First-principles data

Formula, Symmetry, Case, Method, Remark, Volume [Å³ per atom], experiment
MgTiRhTl, F-43m, -, optB88-vdW, -, 17.5, -
Rb2PtS2, Immm, -, OFR2, -, 25.7, volume 26.33 Å³/atom (diffraction)
CGe2, I41/amd, -, r2SCAN, -, 15.2, -
Na2S3, Fdd2, -, PET-OMat-S (machine-learned potential), -, 27.0, -
Fr2CsH3, I4/mmm, -, PET-MAD-S 1.6 (machine-learned potential), -, 32.7, -
Rb2HfCl6, R-3, -, BLYP, -, 33.6, -
Tl2S, P-3m1, -, r2SCAN, -, 31.9, volume 28.71 Å³/atom (diffraction)
Al3NPAs, Imm2, under 2.5 GPa pressure, LDA, -, 16.3, -
BaAl2PtAu, I4mm, -, HSE06, -, 22.6, -
LuSbI6, C2, -, MACE-MPA-0+D3(BJ) (machine-learned potential), -, 40.6, -
HfSn2S4Se2, Cm, +1.2% biaxial strain in the (001) plane, HSE06+D3(BJ), -, 23.1, -
MgPt6Cu, Fm-3m, -, r2SCAN, -, 14.8, -
Ge2Si, I41/amd, +2% (110) biaxial strain, PET-MAD-S 1.6 (machine-learned potential), -, 22.3, -
NbNiCd, F-43m, -, TPSS, -, 17.6, -
BaNbRhAs2, I-4m2, -, r2SCAN, -, 22.8, -
HfFeNiSi2, I-4m2, uniaxial strain ε = -1.6% along [001], MS-B86bl, -, 13.2, -
TiMoSi2C4, P3m1, under 12 GPa pressure, vdW-DF2, -, 11.6, -
Ti4S3O3, C2, -, PBEsol, -, 13.9, -
Mg3Mn3Se4Te2, P3m1, +1% (0001) biaxial strain, CHGNet 0.3.0+D3(BJ) (machine-learned potential), not the ground state, 27.1, -
Pb5S2Se3, R-3m, -, LDA, -, 26.0, -
Sr4MgZnAl2In4, P1, -, PET-OMat-S (machine-learned potential), -, 28.5, -
MgScGaO4, Imma, -, PET-OMAD-S (machine-learned potential), -, 10.9, -
Ag6Al, C2/m, -, SG4, -, 16.4, -
SnSi7, R3, +3% (0001) biaxial strain, LDA, -, 19.9, -
Na4Pt2S2TeSe, Cm, -, PBEsol, -, 22.4, -
Ge3Si2, Imm2, -, HISS, -, 21.3, -
ZnGa2GeN4, I-42m, -, PBEsol, -, 11.3, -
Ge2Si3C2, R3m, under 6 GPa pressure, PBEsol, -, 14.0, -
Hf5Co3, P4/mmm, -, vdW-DF-cx, -, 16.6, -
In2Ga2P3As, Cmm2, -, r2SCAN, -, 23.5, -
Zr4O, Pm-3m, -, HSE06, -, 18.7, -
Rb2SnCd2Te4, C2/m, -, HSE06, -, 37.1, -